DFT results

[r2SCAN meta-GGA] SnIn₃Cu₄ (space group Pmm2, no. 25): unit cell dimension a = 3.510 Å, lattice parameter b = 4.102 Å, cell parameter along the c axis = 9.810 Å, D_calc = 8.434 g/cm³, mean distance to the closest neighbouring atom = 2.622 Å, min. Sn–1NN distance = 2.724 Å
[DFT-LDA] ordered ZnSe₀.₇₅Te₀.₂₅ (space group Cm, no. 8): harmonic mean of the directional hole effective masses = 0.232 mₑ
[PET-MAD-S 1.6 (machine-learned potential)] ordered Na₀.₈Li₀.₂Br (space group I4/mmm, no. 139): G_VRH = 14.15 GPa, modulus of elasticity (Hill average) = 35.23 GPa, elastic constant C11 = 40.00 GPa, elastic constant C12 = 17.30 GPa, elastic constant C13 = 11.02 GPa, elastic constant C33 = 48.52 GPa
[r2SCAN meta-GGA] CrWO₆ (space group P4/mmm, no. 123), -3% equibiaxial strain in (001): mean atomic volume = 12.1 Å^3/atom
[SevenNet-0 (machine-learned potential)] Sn₈Cu₅Au₃ (space group P3̄m1, no. 164): mean atomic volume = 20.8 Å^3/atom
[SevenNet-l3i5 (machine-learned potential)] ZnS (space group P63mc), +3% biaxial strain in the (0001) plane: mean atomic volume = 21.1 Å^3/atom [lab value: unstrained ZnS (10-layer polytype, P63mc): volume 19.76 Å³/atom (diffraction)]
[optB88-vdW] α-gallium oxide, +3% equibiaxial strain in (0001): harmonic mean of the directional hole effective masses = 1.643 mₑ
[DFT-LDA] Na3V6N11 (space group P4bm), at 5 GPa: computed Eg (direct) = 1.135 eV
[PBE+rVV10L] Mn₂SbCl (space group P6̄m2, no. 187): magnetic moment = 0.00 μB/atom
[CHGNet 0.3.0 (machine-learned potential)] La₄B₂N₅ (space group C2/m, no. 12), [100] axis strained uniaxially by -1.6%: mean atomic volume = 15.1 Å^3/atom
[r2SCAN meta-GGA] HgPbTe₂ (space group R3̄m, no. 166): unit cell dimension a = 4.481 Å, cell parameter along the c axis = 21.69 Å, D_calc = 8.758 g/cm³, mean distance to the closest neighbouring atom = 3.126 Å, min. Te–1NN distance = 3.096 Å, maximum distance from Te to its first-shell neighbors = 3.218 Å
[MACE-MPA-0 (machine-learned potential)] NbTaCs₂O₆ (space group Fm3̄m, no. 225) (remark: without LO-TO splitting): highest optical phonon frequency at Γ = 735 cm^-1